Calculated properties

| crystal | space group | case | observed | theory | average volume per atom [Å³ per atom] |
|---|---|---|---|---|---|
| rhombohedral KSbSeTe | R3m | - | - | LDA | 31 |
| Ga2AlNAs2 | P-3m1 | - | - | WC | 15 |
| Ir5GaAl4 | P4/mmm | - | - | PBEsol | 13 |
| SrHfTeO6 | P312 | - | - | N12 | 15 |
| orthorhombic ordered SnS<sub>0.2</sub>Te<sub>0.8</sub> | Imm2 | under an applied pressure of 6 GPa | - | PET-MAD-S 1.6 (machine-learned potential) | 28 |
| CSe2 | P42/mnm | at 3 GPa | - | PET-MAD-S 1.6+D3(BJ) (machine-learned potential) | 24 |
| C10H16N2O3Se4 | C2/c | - | - | r2SCAN+D3(BJ) | 11 |
| Hf5Si2N3 | R-3m | - | - | PET-OMat-S (machine-learned potential) | 14 |
| orthorhombic NbSi<sub>8</sub>W<sub>3</sub> | Cmmm | - | - | PBEsol | 14 |
| tetragonal AsF<sub>5</sub>Fr<sub>2</sub>O | I4mm | under an applied pressure of 1.5 GPa | - | PBEsol | 20 |
| Cd2Hg6S5Se3 | P3m1 | - | - | vdW-DF2 | 31 |
| tetragonal CoNiSn<sub>2</sub>Sr | P4/nmm | (001) in-plane biaxial strain of +1% | - | CHGNet 0.3.0 (machine-learned potential) | 21 |
| rhombohedral Fe<sub>3</sub>HfP<sub>2</sub>Ti | R3m | - | - | r2SCAN | 13 |
| monoclinic Ge<sub>4</sub>NiPt<sub>3</sub> | Pm | - | - | r2SCAN+rVV10 | 16 |
| LaPtGaSi | Cmcm | - | - | BEEF-vdW | 21 |
| rhombohedral S<sub>6</sub>Ta<sub>3</sub>W | R3 | +2.4% axial strain in the [11-20] direction | - | PET-MAD-S 1.6 (machine-learned potential) | 18 |
| KLiNb2O6 | R3 | - | - | SevenNet-0 (machine-learned potential) | 16 |
| monoclinic CaO<sub>4</sub>SnZn<sub>2</sub> | P2/m | - | - | MACE-MPA-0 (machine-learned potential) | 13 |
| rhombohedral AgInS<sub>2</sub> | R-3m | - | volume = 19.76 Å³/atom (diffraction) | vdW-DF2 | 23 |
| Ta3AgAu | Cm | - | - | r2SCAN+D3(BJ)-ATM | 17 |
| HfZr3Ti3Ga | #156 | - | - | r2SCAN | 20 |
| trigonal ordered Zn<sub>0.25</sub>Cd<sub>0.75</sub>S<sub>0.875</sub>Se<sub>0.125</sub> | P3m1 | - | - | PBEsol | 24 |
| tetragonal AgIr<sub>6</sub>Pt | P4/mmm | - | - | r2SCAN-L | 15 |
| rhombohedral ordered GaSe<sub>0.5</sub>S<sub>0.5</sub> | R3m | - | - | PBEsol+D3 | 23 |
| monoclinic GeLu<sub>3</sub>S<sub>2</sub> | C2/c | - | - | MACE-MPA-0 (machine-learned potential) | 21 |
| KBa2O6I | R-3 | +0.8% uniaxial strain along [11-20] | - | HSE06 | 16 |
| tetragonal Mg<sub>7</sub>NiO<sub>8</sub> | P4/mmm | - | - | SevenNet-l3i5 (machine-learned potential) | 10 |
| rhombohedral As<sub>4</sub>Ga<sub>3</sub>In<sub>4</sub>Sb<sub>3</sub> | R3m | (0001) in-plane biaxial strain of -2% | - | r2SCAN | 28 |
| rhombohedral La<sub>2</sub>STe<sub>2</sub> | R-3m | (0001) in-plane biaxial strain of +1.5% | - | r2SCAN+D4 | 36 |
| trigonal CFe<sub>6</sub>N<sub>2</sub> | P-31m | under an applied pressure of 5 GPa | - | PBEsol | 9 |
| tetragonal Al<sub>6</sub>IrNi<sub>4</sub>Pt | I4mm | - | - | optB88-vdW | 13 |
| C6H14N4O4S2 | P-1 | - | volume = 10.85 Å³/atom (300 K, diffraction) | r2SCAN+D3(BJ) | 10 |